DFT results

isotropic Eliashberg theory in PBEsol gives NaSrBe2Ge2 [P6_3/mmc] a Tc (isotropic Migdal–Eliashberg) of 1.1 K.
DFT-HSE06 predicts that TlPdPS4 [I4/mcm] has a computed band gap of 1.94 eV.
DFT-r2SCAN gives Hf2SbN2 [P-3m1] a mass per unit volume of 10.24 g/cm³, an energy of cohesion of 6.44 eV per atom and a DOS at the Fermi level of 0.23 per eV per atom.
DFT-r2SCAN predicts that ScMg4Rh6P6 [Im-3m] has a mass per unit volume of 6.09 g/cm³, a formation energy with respect to competing phases of 60 meV/atom, an energy of cohesion of 4.63 eV per atom and a DOS at the Fermi level of 0.33 per eV per atom.
r2SCAN+U predicts that rutile MnF2 [P4_2/mnm] has a mass per unit volume of 3.89 g/cm³ and a formation energy with respect to competing phases of -209 meV/atom. Experiment gives it a density of 3.922 g/cm³ (rutile, 298 K, pycnometry).
DFT-r2SCAN predicts that LaIrSi2 [Cmcm] has a heat of formation of -1.01 eV per atom.
DFT-r2SCAN gives CaMgGeO4 [Pnma] a heat of formation of -2.69 eV per atom.
a learned potential, quasi-harmonic to first order, on a structure that the potential relaxed and DFT didn't gives Cu5Te2Br [Pnma] an orientationally averaged coefficient of linear thermal expansion α at 300 K from a machine-learned interatomic potential of 16.8 ppm/°C, a thermodynamic Grüneisen parameter at 300 K computed with a machine-learned interatomic potential of 1.16, a constant-volume temperature derivative of pressure at 300 K from a machine-learned force field of 2.48 MPa/K, a linear thermal expansion coefficient along the a axis at 300 K from a machine-learning potential of 11.4 ppm/°C, a linear thermal expansivity parallel to b at T = 300 K (machine-learned force field) of 32.8 ppm/°C and an αc (300 K, MLIP) of 6.3 ppm/°C.
DFT-PBE predicts that Nb3Re3AlSi2 [P-62m] has a heat of formation of -0.41 eV per atom.
DFT-r2SCAN gives LiNdTi2O6 [Pmc2_1] a cell volume per atom of 11.2 A^3/atom.
DFT-PBEsol predicts that Hf3NbTc2Ge3 [Amm2] has a mass per unit volume of 11.56 g/cm³ and a DOS at the Fermi level of 0.85 per eV per atom.
r2SCAN, of the electrons alone, at long wavelengths gives CaCN2 [R-3m] a refractive index of 1.790 and a n_max − n_min of 0.463.
r2SCAN+rVV10 gives Na4CuAuSb2 [C2/m] a mh* along the heaviest direction of 1.15 m_0, an energy separation between the highest and second-highest valence bands at the VBM k-point of 0.41 eV, a minimum energy separation to the next conduction band for states near the CBM of 0.02 eV, a smallest separation ΔE_min to the next band for near-edge hole states of 0.18 eV, a larger of the average electron and hole effective masses of 0.42 m_0 and a contrast in directionality between electrons and holes of 9.8.
DFT-PBEsol predicts that Ti2Ni4P3 [Amm2] has a heat of formation of -0.97 eV per atom.
DFT-PBEsol gives NaY2Po3 [P-3m1] an ωln of 8.0 meV and a λep⟨(ħω)²⟩ of 41 meV².
isotropic Eliashberg theory in PBEsol predicts that Li4H [R-3m] has a Tc (isotropic Migdal–Eliashberg) of 2.3 K.
DFT-r2SCAN predicts that A15 Mo3Ir has a cell volume per atom of 15.3 A^3/atom.
anisotropic Eliashberg theory in PBEsol predicts that YRhP [P6_3/mmc] has a Tc obtained by solving the anisotropic Eliashberg equations of 8.0 K.
DFT-r2SCAN predicts that NaAlO2 [Pbca] (remark: without LO-TO splitting) has a highest phonon wavenumber at q = 0 (without LO–TO splitting) of 901 cm-1.
DFT-r2SCAN predicts that Ac2Hf3O9 [C2/m] has a cell volume per atom of 14.9 A^3/atom.
DFT-r2SCAN gives orthorhombic Ca2Sn a heat of formation of -0.77 eV per atom.
DFT-r2SCAN predicts that MgS [P3m1] has an optical permittivity ε_opt of 3.99, a min. optical phonon freq. (Γ point) of 26 cm-1 and a frequency of the highest optical mode at the Γ point (LO–TO splitting included) of 443 cm-1. In experiments on MgS (rock-salt, Fm-3m), the electronic permittivity is 5.11.
r2SCAN, of the electrons alone, at long wavelengths gives RbB2F7 [P2/c] a n_max − n_min of 0.012 and a refractive index of 1.312.
DFT-r2SCAN gives Li3Tl [Fm-3m] a mass per unit volume of 5.11 g/cm³, a formation energy with respect to competing phases of -6 meV/atom, an energy of cohesion of 1.96 eV per atom and a DOS at the Fermi level of 0.36 per eV per atom.
G0W0 with spin-orbit coupling predicts that Cs3RbKI5 [R3m] has a computed band gap of 5.91 eV.
r2SCAN+rVV10 predicts that Ba2CuSbI2 [R3m] has a net spin moment of 0.00 μB per atom.
r2SCAN+rVV10 predicts that PdPtAuH [I4mm] has a mass per unit volume of 16.62 g/cm³, a formation energy with respect to competing phases of 54 meV/atom, an energy of cohesion of 4.20 eV per atom and a DOS at the Fermi level of 0.32 per eV per atom.
DFT-r2SCAN predicts that NaAuSn [Pnma] has a cell volume per atom of 23.3 A^3/atom. When it is measured, the volume is 22.83 Å³/atom (diffraction).
DFT-r2SCAN gives NaZnBN2 [I-4m2] an electron effective mass m* of 0.40 m_0.
PBEsol, with the gap widened to HSE06's gives 2H-WSeS (carriers: holes) an electronic part of the relative permittivity after widening the bandgap to that of HSE06 of 10.8 and a static dielectric constant with the band gap corrected to the HSE06 value of 11.0.
r2SCAN+rVV10 predicts that ZnHfN2 [R-3m] has a mass per unit volume of 8.25 g/cm³, a formation energy with respect to competing phases of 118 meV/atom and an energy of cohesion of 5.60 eV per atom.
G0W0 with spin-orbit coupling gives Ge4Se3I2 [P-3m1] a computed band gap of 0.86 eV.